Computed values

[GGA-PBEsol] Pca2₁ Hf0.5Zr0.5O2, (011)-oriented film at -1% biaxial strain, single Hf16Zr16O64 special quasirandom structure (remark: not checked against measurements): unit-cell parameter a = 5.190 Å, unit-cell edge b = 5.037 Å, cell length c = 5.051 Å
[HSE06 hybrid DFT] Mg-doped wurtzite ZnO with Mg on 16.7% of cation sites, fully relaxed, single Zn40Mg8O48 SQS (remark: not checked against measurements): unit-cell parameter a = 3.252 Å, cell length c = 5.203 Å
[GGA-PBEsol] anatase TiO2:Mg,H (1 Mg replacing Ti, 2 interstitial H, 16-formula-unit cell), stress-free P1 structure, lowest-energy arrangement identified, parent anatase axes, a ≤ b (remark: not checked against measurements): cell parameter a = 3.766 Å, cell parameter along the b axis = 3.772 Å, unit-cell dimension c = 9.613 Å, cell volume divided by the number of formula units = 34.14 Å3, max(abs(α − 90°), abs(β − 90°), abs(γ − 90°)) = 0.2 degrees
[r2SCAN meta-GGA] orthorhombic Lu2NiSn6 [Cmmm], b > c > a: a-axis lattice constant = 4.303 Å, unit-cell edge length b = 22.418 Å, cell length c = 4.355 Å [expt.: a = 4.301, b = 22.278, c = 4.366 Å (diffraction, on the paper's own axes)]
[r2SCAN meta-GGA] Pca2₁ Hf0.5Zr0.5O2 with Al on 6.25% and W on 3.12% of the cation sites, fully relaxed, single Zr15Hf14Al2WO64 SQS (remark: not checked against measurements): unit-cell parameter a = 5.303 Å, unit-cell edge b = 5.018 Å, cell length c = 5.064 Å
[GGA-PBEsol] rock-salt AlN doped with 16.7 at.% Gd (cation basis), fully relaxed, single Al40Gd8N48 SQS (remark: not checked against measurements): unit-cell parameter a = 4.261 Å
[r2SCAN+rVV10] rs-GaN with 25 cation% Mg and 12.5 cation% Ta, fully relaxed, single Ga30Mg12Ta6N48 SQS (remark: not checked against measurements): unit-cell parameter a = 4.278 Å
[HSE06 hybrid DFT] wurtzite ZnO:Mg with 25% cation substitution and Mg columns running along the c axis, Zn36Mg12O48 periodic cell, no epitaxial constraint, relaxed lattice (remark: not checked against measurements): unit-cell parameter a = 3.254 Å, cell length c = 5.193 Å
[GGA-PBEsol] Ca-doped layered hexagonal ZnO (25% of cation sites, layers held flat), fully relaxed, single Zn36Ca12O48 SQS (remark: not checked against measurements): unit-cell parameter a = 3.533 Å, cell length c = 4.570 Å
[GGA-PBEsol] layered hexagonal (held flat) GaN with Mg on 4.17% of the cation sites and O on 4.17% of the anion sites, stress-free, one quasi-random Ga46Mg2N46O2 cell (remark: not checked against measurements): unit-cell parameter a = 3.317 Å, cell length c = 4.699 Å
[RPBE] ThCr2Si2-type ScCo2Si2: a-axis lattice constant = 3.800 Å, cell length c = 9.6755 Å
[GGA-PBEsol] AlN in the flat-layer P6_3/mmc-type hexagonal structure (planarity imposed), with Ca on 25% and Zr on 25% of cation sites, fully relaxed, single Al24Ca12Zr12N48 SQS (remark: not checked against measurements): unit-cell parameter a = 3.587 Å, cell length c = 4.492 Å
[r2SCAN+rVV10] O-deficient orthorhombic Pca2_1 ZrO2 with uncompensated vacancies on 3.12% of the O sites, (001) thin film biaxially strained by +2%, Zr32O62 simulation cell (remark: not checked against measurements): unit-cell parameter a = 5.374 Å, unit-cell edge b = 5.164 Å, cell length c = 5.001 Å
[DFT-LDA] Y-doped wurtzite AlN with Y on 8.33% of cation sites, (0001)-oriented film at 0% biaxial strain, single Al44Y4N48 special quasirandom structure (remark: not checked against measurements): unit-cell parameter a = 3.149 Å, cell length c = 4.984 Å
[GGA-PBEsol] anatase TiO2, (101) film at +2% biaxial strain, space group C2/m, the ideal anatase cell's axes (remark: not checked against measurements): cell parameter a = 3.719 Å, cell parameter along the b axis = 3.845 Å, unit-cell dimension c = 9.701 Å, cell volume divided by the number of formula units = 34.67 Å3, max(abs(α − 90°), abs(β − 90°), abs(γ − 90°)) = 1.4 degrees
[DFT-LDA] rock-salt Ga0.75Sc0.25N doped with 50 at.% Al (cation basis), fully relaxed, single Al24Sc12Ga12N48 SQS: unit-cell parameter a = 4.178 Å